Mg substituting for Al in CuAu-ordered GaAlN2 in P-4m2 (1 in 8) was studied in DFT-PBE (remark: doubtful), where its net spin moment of the cell equals 0.342 μB and its largest spin moment on one atom equals 0.033 μB. Within MACE-MPA-0 (machine-learned potential), orthorhombic Ni₂CuSn in Cmcm is found to have a lowest optical phonon at the zone centre (negative if imaginary) of 85.07 cm⁻¹. Within HSE06@PBE, the (110) surface plane of tetragonal ordered Sn₀.₂₅Si₀.₂₅Ge₀.₅ in I-42d (4.2 Å film with H-terminated surfaces) is found to have a calculated band gap of 2.43 eV. Within PBE0@PBE, orthorhombic Mg₂CdO₃ in Immm is found to have a calculated smallest direct gap of 4.479 eV. A neutral Ba vacancy in Ba2SnTiO6 in Fm-3m (30-atom cell) was studied in DFT-r2SCAN, where its net spin moment of the cell equals 2 μB and its largest spin moment on one atom equals 0.137 μB. Measurements on Si (phase not stated) find a smallest direct gap of 3.4 eV (4.2 K, at Γ point). 2H-elemental silicon was studied in HSE06@PBE, where its calculated smallest direct gap equals 1.687 eV. Measurements on VSi2 (P6222) find a formation enthalpy of -112 kJ/mol (give or take 0.021, by high-temperature calorimetry). Within DFT (LDA), C40 vanadium disilicide (remark: doubtful: it includes the strain energy of another functional's geometry) is found to have an energy of formation of -0.57 eV/atom. tetragonal La₂AsN in P4/mmm was studied in HSE03, where its calculated band gap equals 0.00 eV. The (11-20) surface plane of rhombohedral Cd₂AsCl in R3m (6.6 Å slab) was studied in DFT-PBEsol, where its surface energy equals 0.19 J/m2. Within DFT-PBEsol, tetragonal scandium oxysulphide in I4/mmm is found to have a lattice constant a of 3.533 Å, a lattice constant c of 11.02 Å, a density of 3.719 g/cm³, a mean distance to the nearest neighbour of 2.246 Å and a mean distance from Sc to its 4 nearest neighbours of 2.049 Å. A neutral P vacancy (V_P) (next to 2 Al and 2 Ga) in tetragonal AlGa₂P₃ in I-4m2 (30-atom simulation cell) was studied in DFT-PBEsol (remark: doubtful), where its net spin moment of the cell equals 0.988 μB. Within optB88-vdW, the (111) surface plane of gamma′-trinickel aluminide in Pm-3m (8.1 Å slab) is found to have a net moment of 0.17 μB/atom. Y3ScSi6N8O6 in Cm was studied in DFT-PBEsol, where its mean electron mass equals 0.98 m_e. The (11-20) surface of MgZnO2 in R3m (9.8 Å film) was studied in PBE+D3, where its electron affinity equals 3.68 eV. Experimentally, bulk PtNiSi (P-62m) has a band gap of 0 eV (metallic, no gap). The (11-20) surface of PtNiSi in P3m1 (5.8 Å film) was studied in DFT-PBE, where its calculated band gap equals 0.00 eV. YTi2S4I in P4/mmm was studied in DFT-PBEsol, where its bulk modulus equals 63 GPa. Within PBE+D3(BJ), a free-standing 2D crystal of rhombohedral Y₂GeI₂ in R-3m (2L) is found to have an ionization energy of 4.48 eV. Within DFT-PBEsol, Au substituting for Ni (site 2 of 2) in Ni2Si in Pnma (12.5% Au) is found to have a density of states within about 0.4 eV of the Fermi level of 0.426 states/eV per atom. Within DFT-PBEsol, a neutral Si vacancy (V_Si) (site 2 of 6) in monoclinic ordered TiTa₀.₅Nb₀.₅Si₄ in Cm (24-atom simulation cell) is found to have a mean outward shift of the defect site's first shell of neighbours of -0.074 Å and a largest shift of a host atom of 0.275 Å. L11 NiCu was studied in PW91, where its mean Fermi velocity equals 3.565 10⁵ m/s and its largest spin moment on one atom equals 0.167 μB. Within DFT-r2SCAN, the (11-20) surface plane of rhombohedral ordered Sn₀.₂Ge₀.₈Se₀.₂Te₀.₈ in R3m (8.4 Å slab) is found to have a mean distance to the nearest neighbour of 2.732 Å, a distance between the film's outermost nuclei of 6.435 Å and a shortest distance between two atoms of 2.649 Å. Within DFT-r2SCAN, a neutral N interstitial (Nᵢ) in tetragonal Ru₂CoCuAl₈ in P4/mmm (24-atom simulation cell) is found to have a density of states within about 0.4 eV of the Fermi level of 0.292 states/eV per atom. trigonal CuZnS₂ in P3m1 (biaxially strained by +2% in the (0001) plane) was studied in DFT-PBEsol, where its density of states within about 0.4 eV of the Fermi level equals 0.510 states/eV per atom. Within DFT (LDA), the (10-10) surface plane of hexagonal iron monoselenide in P6₃/mmc (12.9 Å slab) is found to have a net moment of 0.91 μB/atom.